Calculated properties

PET-OMat-S (machine-learned potential) run on dinickel silicide (P-62m, #189) finished: lowest q = 0 optical phonon frequency ν_opt (minus sign if imaginary) = 151.3 cm^-1
LAK run on Pb2CuAuO4 (P4/mmm, #123) finished: density of states within about 0.2 eV of the Fermi energy = 0.409 states/eV per atom
DFT (PBEsol) run on alpha-PbO2-type germanium(IV) oxide, (001) in-plane biaxial strain of -0.75% (remark: without LO-TO splitting) finished: highest Γ-point phonon frequency = 798 cm^-1 [experiment: unstrained GeO2 (rutile-type, P42/mnm): highest zone-centre phonon 873 cm⁻¹ (300 K, micro-Raman spectroscopy)]
rVV10 run on Sc2TiSiC (P4/mmm, #123) finished: density of states within about 0.2 eV of the Fermi energy = 0.683 states/eV per atom